Calculated properties

PBEsol run on MoMnIrSi (space group Imm2, orthorhombic) finished: density of states N(E) averaged over approximately E_F ± 0.4 eV = 0.374 states/eV per atom, spin polarisation near the Fermi level = 28.38 %, largest single-site spin moment (m_max) = 2.537 μB
HSE06 run on VMoF6 (space group R-3, rhombohedral) (remark: without LO-TO splitting) finished: highest-frequency Γ mode without LO–TO splitting = 627 cm-1
rigid-ion Morse (force field) run on TiGeO4 (space group Cmmm, orthorhombic), at 10 gigapascals finished: mean atomic volume = 9.6 Å³/atom
PBEsol run on VNi6Bi (space group P4/mmm, tetragonal), -3% equibiaxial strain in (001), other strain components zero (remark: doubtful: the average over energy may be far from the value at the Fermi level itself, and can even change the other way) finished: density of states N(E) averaged over approximately E_F ± 0.2 eV = 0.759 states/eV per atom
vdW-DF2 run on K2RuClBr5 (space group I4mm) finished: density of states N(E) averaged over approximately E_F ± 0.2 eV = 0.622 states/eV per atom, spin polarisation near the Fermi level = -99.75 %, largest single-site spin moment (m_max) = 1.387 μB
M08-HX run on Ga4P2AsSb (space group P-42m, tetragonal) finished: theoretical bandgap = 3.00 eV
PBEsol run on MgZn4O5 (space group I-4m2, tetragonal) finished: effective mass of electrons = 0.18 mₑ
SevenNet-0 (machine-learned potential) run on NaRb2TlI6 (space group R-3) finished: wavenumber of the lowest-lying optical phonon at the Brillouin zone centre (negative if imaginary) = 19.62 cm-1
PBEsol run on TaWCN (space group Pm) finished: mean atomic volume = 10.5 Å³/atom
PBEsol run on full-Heusler Co2MnGa, +3% strain applied along the [111] axis finished: net magnetization = 1.02 Bohr magnetons per atom [measured: unstrained Co2MnGa (L21 full Heusler (Cu2MnAl type), Fm-3m): saturation moment per atom = 1.012 μB (magnetometry)]
r²SCAN run on CsRbLi2Zn2O4 (space group C222, orthorhombic), +2% axial strain along [001] at fixed cross-section finished: static dielectric constant ε_0 = 14.2
HSE06 run on BaP3 (space group C2/m) (remark: without LO-TO splitting) finished: highest-frequency Γ mode without LO–TO splitting = 466 cm-1
MACE-MPA-0 (machine-learned potential) run on Sc2TiZn6 (space group P6/mmm, hexagonal) finished: mean atomic volume = 16.6 Å³/atom
optPBE-vdW run on CaGaSi (space group Pmmm) finished: mean atomic volume = 21.8 Å³/atom
OFR2 run on La2CuAu (space group R-3m, rhombohedral), in the unit cell of La2PtAu finished: density of states N(E) averaged over approximately E_F ± 0.2 eV = 1.715 states/eV per atom, average Fermi velocity = 1.998 10⁵ m/s
r²SCAN run on HZO (HfZrO4) (space group Pc, monoclinic) finished: mean atomic volume = 11.3 Å³/atom
r²SCAN run on Ga2NP (space group R3m, rhombohedral), -3% biaxial strain parallel to (0001) finished: strain energy E_s = 22.70 meV per atom, mean in-plane stress σ_∥ (positive = tensile) = -8.140 GPa
GFN1-xTB (tight binding) run on cubic boron phosphide, -0.8% strain applied along the [001] axis finished: mean atomic volume = 11.9 Å³/atom [measured: unstrained BP (F-43m): volume = 11.77 Å³/atom (diffraction)]
PBEsol run on PdCu4Sb (space group F-43m, cubic), [001]–[110] shear strain: +3.38% finished: theoretical bandgap = 0.00 eV
SOGGA11 run on Fe2P-type Pd2Ge, +2% biaxial strain parallel to (0001) finished: mean atomic volume = 15.7 Å³/atom
r²SCAN run on Sc2MoO6 (space group I-42m) finished: theoretical minimum direct energy gap = 3.728 eV
r2SCAN+rVV10 run on Fe2Co (space group P-3m1, trigonal), -3% biaxial strain parallel to (0001) finished: density of states N(E) averaged over approximately E_F ± 0.2 eV = 0.297 states/eV per atom, spin polarisation near the Fermi level = -18.77 %, largest single-site spin moment (m_max) = 2.929 μB
HSE06+D3(BJ) run on lithium hydrogen selenide (LiHSe) (space group P-1, triclinic), in the unit cell of InHSe (remark: without LO-TO splitting) finished: highest-frequency Γ mode without LO–TO splitting = 4352 cm-1
r²SCAN run on LuBiO3 (space group R-3, rhombohedral) (remark: without LO-TO splitting) finished: highest-frequency Γ mode without LO–TO splitting = 572 cm-1
PBEsol run on yttrium dialuminide (YAl2) (space group P6/mmm, hexagonal), -2% biaxial strain parallel to (0001) finished: mean atomic volume = 20.1 Å³/atom
HSE06+D3(BJ) run on CoAsO4 (space group C2/m, monoclinic), +2.4% biaxial strain parallel to (100) finished: mean atomic volume = 10.4 Å³/atom
r²SCAN run on PbCd2S3 (space group Imm2, orthorhombic), +1.5% strain applied along the [001] axis finished: theoretical minimum direct energy gap = 2.213 eV
PET-MAD-S 1.6 (machine-learned potential) run on YHfZr2N (space group P4/mmm, tetragonal) finished: shear modulus (VRH average) = 58.10 GPa, Young's modulus (Voigt–Reuss–Hill average) = 147.6 GPa, second-order elastic constant C11 = 153.5 GPa, second-order elastic constant C12 = 75.84 GPa, second-order elastic constant C13 = 81.98 GPa, second-order elastic constant C33 = 179.9 GPa
r2SCAN+rVV10 run on Nb2Pd (space group Fmmm, orthorhombic), -0.5% biaxial strain parallel to (100) finished: mean atomic volume = 16.6 Å³/atom
r²SCAN run on CrB-type scandium monosilicide, at 2.5 gigapascals finished: wavenumber of the lowest-lying optical phonon at the Brillouin zone centre (negative if imaginary) = 197.1 cm-1
r²SCAN run on LaScPt2Zn (space group I-4m2, tetragonal), -1.5% biaxial strain parallel to (001) finished: density of states N(E) averaged over approximately E_F ± 0.2 eV = 0.652 states/eV per atom, strain energy E_s = 3.815 meV per atom, mean in-plane stress σ_∥ (positive = tensile) = -2.004 GPa
HSE06 run on V2Al (space group Cmcm), +1% biaxial strain in the (010) plane finished: density of states N(E) averaged over approximately E_F ± 0.2 eV = 0.546 states/eV per atom, strain energy E_s = 1.623 meV per atom, mean in-plane stress σ_∥ (positive = tensile) = 2.055 GPa